Computed values

When Cr1 Te6 Ti3 (space group C2/m) is calculated with r2SCAN, the maximum on-site magnetic moment is 3.66 μ_B, the spontaneous magnetization is 0.02 T, the absolute value of the spin polarization at EF is 20 % and the lowest energy among non-FM spin configurations, referenced to FM is -17 meV per magnetic atom.
We ran r2SCAN+rVV10 on As2 Mn1 Se4 (space group C2/m) and found that its maximum on-site magnetic moment is 4.33 μ_B, its spontaneous magnetization is 0.00 T and its lowest energy among non-FM spin configurations, referenced to FM is -16 meV per magnetic atom.
We ran r2SCAN on Co6 Li1 Y12 (space group Im3̄) (remark: the magnetic order is undecided) and found that its maximum on-site magnetic moment is 0.90 μ_B, its spontaneous magnetization is 0.00 T, its absolute value of the spin polarization at EF is 23 % and its lowest energy among non-FM spin configurations, referenced to FM is 4 meV per magnetic atom.
We ran r2SCAN on O1 Ti4 Zn2 (space group C2/m) and found that its maximum on-site magnetic moment is 0.42 μ_B, its spontaneous magnetization is 0.00 T, its absolute value of the spin polarization at EF is 0.00 % and its lowest energy among non-FM spin configurations, referenced to FM is -12 meV per magnetic atom.
When CoZnGa (space group P4/nmm) is calculated with r2SCAN, the maximum on-site magnetic moment is 0.92 μ_B, the spontaneous magnetization is 0.00 T, the absolute value of the spin polarization at EF is 0.00 % and the lowest energy among non-FM spin configurations, referenced to FM is -5 meV per magnetic atom.
When Co2 Ge4 Sm3 (space group C2/m) is calculated with r2SCAN (remark: 4f moments left out), the maximum on-site magnetic moment is 1.30 μ_B, the spontaneous magnetization is 0.00 T, the absolute value of the spin polarization at EF is 0.00 % and the lowest energy among non-FM spin configurations, referenced to FM is -36 meV per magnetic atom.
When B2 Fe5 Si1 (space group I4/mcm) is calculated with r2SCAN, the maximum on-site magnetic moment is 2.57 μ_B, the spontaneous magnetization is 1.67 T, the absolute value of the spin polarization at EF is 38 % and the lowest energy among non-FM spin configurations, referenced to FM is 32 meV per magnetic atom. As measured, B2 Fe5 Si1 (I4/mcm) has a saturation moment per atom of 1.133 μB (tetragonal Cr5B3 type, ceramic, 5 K, SQUID magnetometry).
When Fe1 Rh3 (space group P6₃/mmc) is calculated with r2SCAN, the maximum on-site magnetic moment is 3.36 μ_B, the spontaneous magnetization is 0.00 T, the absolute value of the spin polarization at EF is 0.00 % and the lowest energy among non-FM spin configurations, referenced to FM is -73 meV per magnetic atom.
When P1 Ru3 U2 (space group R3̄m) is calculated with r2SCAN, the maximum on-site magnetic moment is 1.05 μ_B, the spontaneous magnetization is 0.25 T, the absolute value of the spin polarization at EF is 49 % and the lowest energy among non-FM spin configurations, referenced to FM is 38 meV per magnetic atom.
We ran r2SCAN+U on Al4 Fe2 O9 (space group P3̄c1) and found that its maximum on-site magnetic moment is 3.97 μ_B, its spontaneous magnetization is 0.00 T and its lowest energy among non-FM spin configurations, referenced to FM is -7.5 meV per magnetic atom.
We ran r2SCAN on Fe3B2 (space group P4/mbm) and found that its maximum on-site magnetic moment is 2.67 μ_B, its spontaneous magnetization is 1.90 T, its absolute value of the spin polarization at EF is 32 % and its lowest energy among non-FM spin configurations, referenced to FM is 125 meV per magnetic atom.
When Pr6IrO12 (space group R-3) is calculated with r2SCAN (remark: 4f moments left out; the magnetic order is undecided), the maximum on-site magnetic moment is 1.24 μ_B and the spontaneous magnetization is 0.12 T.